Computed values

* In3Ga3P4Sb2 (No. 156): PET-OMat-S (machine-learned potential) lowest optical phonon at the zone centre (negative if imaginary) 27.20 cm⁻¹
* barium magnesium telluride (BaMgTe2) (No. 160): PBEsol+D3(BJ) elastic constant C13 29.37 GPa, elastic constant C33 95.18 GPa, elastic constant C44 30.20 GPa, Poisson's ratio (Hill average) 0.281, longitudinal speed of sound in a polycrystal 3.714 km/s, transverse speed of sound in a polycrystal 2.051 km/s
* In6NP2As3 (No. 156): GFN1-xTB (tight binding) volume 25.4 Å³ per atom
* ordered Rb2NaAs0.5P0.5 (No. 187): GGA-PBEsol bulk modulus 15 GPa
* Ba2BiTaO6 (C2/m), +1% biaxial strain in the (100) plane: r²SCAN (remark: without LO-TO splitting) top optical phonon 762 cm⁻¹
* Co2AgAl intermetallic (No. 69): WC density of states within about 0.4 eV of the Fermi level 1.341 states/eV per atom, spin polarisation near the Fermi level -72.93 %, largest spin moment on one atom 1.195 μB
* CaAu2Se2 (P-3m1): MACE-MPA-0 (machine-learned potential) volume 24.6 Å³ per atom
* Cs2PbSe2O8 (No. 166): MACE-MPA-0 (machine-learned potential) volume 19.5 Å³ per atom
* ordered ZrHf1.5Ti0.5O (No. 44): vdW-DF2 calculated band gap 0.00 eV
* Ti4O (Pm-3m): GGA-PBEsol bulk modulus 163 GPa
* beryllium cadmium mercury selenide (BeCd2Hg2Se5) (No. 119): GGA-PBEsol (remark: without LO-TO splitting) top optical phonon 448 cm⁻¹
* fergusonite LaNbO4 (C2/c), +2.4% biaxial strain in the (001) plane: r²SCAN (remark: without LO-TO splitting) top optical phonon 809 cm⁻¹ [observed: unstrained LaNbO4 (monoclinic fergusonite, C2/c): highest zone-centre phonon = 803.4 cm⁻¹ (powder, 300 K, Raman spectroscopy)]
* iron niobium oxide (FeNbO4) (No. 30), lattice fixed to that of ScNbO4: HSE calculated band gap 3.10 eV [observed: unstrained FeNbO4 (alloy, Pbcn): band gap = 2.08 eV (photoelectrochemical spectral response)]
* In5Ga2P3As4 (No. 160): PET-OMAD-S (machine-learned potential) lowest optical phonon at the zone centre (negative if imaginary) 26.45 cm⁻¹
* ordered Mg0.5Zn0.5S (No. 122), at p = 4 GPa: GGA-PBEsol lowest optical phonon at the zone centre (negative if imaginary) 89.07 cm⁻¹, mean electronic relative permittivity 5.024, long-wavelength refractive index (mean over directions) 2.241, birefringence (extraordinary less ordinary index) 0.017
* Ta3Cu2 intermetallic (No. 139): SevenNet-l3i5 (machine-learned potential) elastic constant C44 61.19 GPa, Poisson's ratio (Hill average) 0.391, longitudinal speed of sound in a polycrystal 4.157 km/s, transverse speed of sound in a polycrystal 1.757 km/s, elastic Debye temperature 235.6 K
* ordered Be2Zn0.5Cd0.5Se3 (No. 1): LDA hole mass (harmonic mean over directions) 0.337 m_e
* Mg3PCl3 (No. 221): PET-OMAD-S (machine-learned potential) energy of formation -1.42 eV per atom
* Sn3S5Te (No. 8), lattice fixed to that of W3S5Te: rev-vdW-DF2 density of states within about 0.2 eV of the Fermi level 0.344 states/eV per atom
* ordered Na0.5Li0.5AlO2 (No. 166), periodic 1/1 multilayer: LDA volume 8.5 Å³ per atom
* chalcopyrite CuInSe2 (No. 122): PBEsol+D3 volume 24.1 Å³ per atom [observed: volume = 24.26 Å³/atom (diffraction)]
* SrNiAgGa intermetallic (No. 160): r2SCAN+rVV10 volume 21.3 Å³ per atom
* strontium silver magnesium phosphide (Sr3Ag2Mg2P4) (No. 164): TASK calculated smallest direct gap 1.592 eV
* tungsten aluminum carbide (W2AlC) (No. 194), -2.25% (10-10) biaxial strain: r²SCAN density of states within about 0.2 eV of the Fermi level 0.535 states/eV per atom, energy relative to the unstrained cell 17.94 meV/atom, mean in-plane stress, positive in tension -10.04 GPa
* B-Ta2O5 (C2/c), at 3 GPa: GGA-PBEsol lowest optical phonon at the zone centre (negative if imaginary) 83.00 cm⁻¹, mean electronic relative permittivity 5.710, long-wavelength refractive index (mean over directions) 2.390 [observed: Ta2O5 (phase not stated) at ambient pressure: electronic permittivity = 4.8, refractive index = 2.28 (at 400 nm)]
* ordered Ba0.25Sr0.5Ca0.25Te (No. 10), +0.5% (100) biaxial strain: GGA-PBEsol volume 36.5 Å³ per atom
* Ag2VPO6 (No. 12): HSE calculated band gap 3.26 eV
* ordered Hg0.25Cd0.75Se0.25Te0.75 (No. 156): PET-OMat-S (machine-learned potential) bulk modulus 36 GPa
* lead germanide (PbGe13) (No. 119): PET-OMat-S (machine-learned potential) bulk modulus 52 GPa
* Y2RuAl (P4/mmm): GGA-PBEsol density of states within about 0.2 eV of the Fermi level 0.529 states/eV per atom, mean Fermi velocity 4.724 10⁵ m/s, shear modulus (Hill average) 42.56 GPa, Young's modulus (Hill average) 109.9 GPa, elastic constant C11 153.4 GPa, elastic constant C12 63.26 GPa
* calcium tin selenide (Ca3SnSe4) (No. 123), -2.4% (001) biaxial strain: rVV10 volume 25.7 Å³ per atom
* cesium rubidium indium bromide (CsRb2InBr4) (No. 10), under uniaxial strain of +3.6% in the [010] direction: r2SCAN+rVV10 calculated band gap 3.36 eV